PBE gives rhombohedral Si5Ge3Sn2 (space group R3m) ((0001) biaxial strain, ε = +0.75%) a V/N of 24.5 Å^3/atom.

Experiment gives NaFeF3 (Cmcm) a volume of 11.95 Å³/atom (300 K, diffraction). MACE-MPA-0 (machine-learned potential) predicts that orthorhombic sodium iron trifluoride (space group Cmcm) (remark: doubtful: it relaxed to a cell whose proportions differ from the given one's by over 8%) has a V/N of 12.8 Å^3/atom.

LDA predicts that CuAl (space group R-3m) has a D(E) averaged from about 0.2 eV below to about 0.2 eV above E_F of 0.339 states/eV per atom and an average v_F of 8.989 10⁵ m/s.

Experiment gives unstrained SiC (β, cubic, F-43m) a density of 3.21 g/cm³ (theoretical). PBE predicts that 3C-silicon carbide (space group F-43m) (under uniaxial strain of +3% in the [110] direction) has a ρ_calc of 3.106 g/cm^3, an average nearest-neighbor distance ⟨d_NN⟩ of 1.898 Å, a minimum first-shell distance around C of 1.898 Å, a maximum distance from C to its first-shell neighbors of 1.922 Å and an avg. transverse strain ε_T of -0.446 %.